DFT results

When Pb$_{3}$Zn$_{3}$V$_{2}$TeO$_{14}$ [P321] is calculated with HSE06 hybrid DFT, the calculated band gap is 4.31 eV. When Pb3Zn3V2TeO14 (P321) is measured, the band gap is 3.68 eV (trigonal). We ran GGA-PBEsol on a Mg$_{3}$In$_{2}$Ge$_{3}$(100) slab [Pnma] (another cut) and found that its surface energy is 0.56 J/m2. When a VCr$_{2}$B$_{4}$(001) slab [Immm] is calculated with r2SCAN meta-GGA, the work function is 4.13 eV. When a SrZn$_{2}$Sb$_{2}$(0001) slab [P$\bar{3}$m1] is calculated with r2SCAN meta-GGA, the surface energy is 0.32 J/m2. When a HfBe$_{8}$Sn$_{7}$As$_{16}$(102) slab [I$\bar{4}$] is calculated with r2SCAN meta-GGA (remark: may be polar), the surface energy is 0.89 J/m2. We ran r²SCAN+U+rVV10 on α-manganese molybdate and found that its largest atomic moment is 4.15 μB, its magnetisation is 0.00 T and its lead of parallel spins over the best other order is -5 meV per magnetic atom. When Hf$_{3}$SnC [Cmcm] is calculated with GGA-PBEsol, the density is 12.43 g/cm³, the energy above competing phases is -32 meV/atom and the states at Fermi level is 0.42 per eV per atom. When the (131) surface of Ti3Mo3B4 [Amm2] is calculated with r2SCAN meta-GGA, the surface energy is 3.13 J/m2. When Cd$_{8}$Si$_{8}$Sb$_{15}$O [C2] is calculated with HSEsol (remark: the magnetic order is undecided), the magnetic moment is 0.02 μB/atom. When Cs2Ag2ZrTe4 [C222] is calculated with r²SCAN+rVV10, the bulk modulus is 23 GPa. When a Mg$_{3}$ZnN(100) slab [Pm$\bar{3}$m] is calculated with r2SCAN meta-GGA (remark: on the Mg2N side of (100), C nearest to Mg, H to Mg and N), the barrier to splitting adsorbed CH4 in r2SCAN is 1.24 eV, the barrier to splitting gaseous CH4 in r2SCAN is 1.188 eV and the transition-state energy for splitting CH4 in r2SCAN is 1.19 eV. We ran r2SCAN meta-GGA on the (110) surface of TiPt8 [I4/mmm] and found that its work function is 5.39 eV. We ran HSE06 hybrid DFT on Ca4Bi2O9 [P-3c1] and found that its calculated least direct gap is 3.25 eV. When carbon subsulfide [Cmce] is calculated with r²SCAN+rVV10, the formation energy is 0.66 eV/atom. We ran r²SCAN+rVV10 on a Ba$_{3}$InAs$_{3}$(100) slab [Pnma] and found that its surface energy is 0.45 J/m2. We ran r²SCAN+U on Nd$_{8}$YCr$_{7}$O$_{24}$ [P$\bar{1}$] and found that its formation energy is -3.21 eV/atom. We ran r²SCAN+rVV10 on a BaAg$_{6}$Sn$_{2}$(102) slab [P4/mmm] and found that its work function is 3.91 eV. We ran r2SCAN meta-GGA on a Ba$_{4}$PtSn$_{11}$O$_{16}$(100) slab [Pm] (remark: may be polar) and found that its surface energy is 0.40 J/m2. When Mg$_{6}$ZnMnO$_{8}$ [P4/mmm] is calculated with HSE06 hybrid DFT, the calculated band gap is 3.33 eV. When GeV$_{4}$Te$_{8}$ [F$\bar{4}$3m] is calculated with r2SCAN meta-GGA, the density is 6.13 g/cm³, the energy above competing phases is 48 meV/atom, the cohesive energy is 3.58 eV/atom and the states at Fermi level is 1.08 per eV per atom. When wolframite-type magnesium tungstate [P2/c] is calculated with G0W0 with the Bethe-Salpeter equation (from r²SCAN), the calculated optical gap by G0W0 and the Bethe-Salpeter equation is 4.32 eV, the energy of the lowest direct exciton by G0W0 and the Bethe-Salpeter equation is 4.35 eV and the calculated binding energy of the exciton that the optical gap counts is 1.08 eV. When MgWO4 (P2/c) is measured, the optical gap is 4.17 eV (at an unstated temperature, by ultraviolet–visible spectroscopy, on a sample made by solid-state reaction). When Cu$_{2}$ZnSiSeS$_{3}$ [Cm] is calculated with HSE06 hybrid DFT, the calculated least direct gap is 2.27 eV and the calculated band gap with spin-orbit coupling is 2.27 eV. We ran HSE06 hybrid DFT on Sn$_{3}$WO$_{6}$ [R$\bar{3}$] and found that its magnetic moment is 0.00 μB/atom. We ran r²SCAN+rVV10 on a Hf$_{2}$Sb$_{3}$Te(310) slab [Pnnm] and found that its work function is 4.35 eV.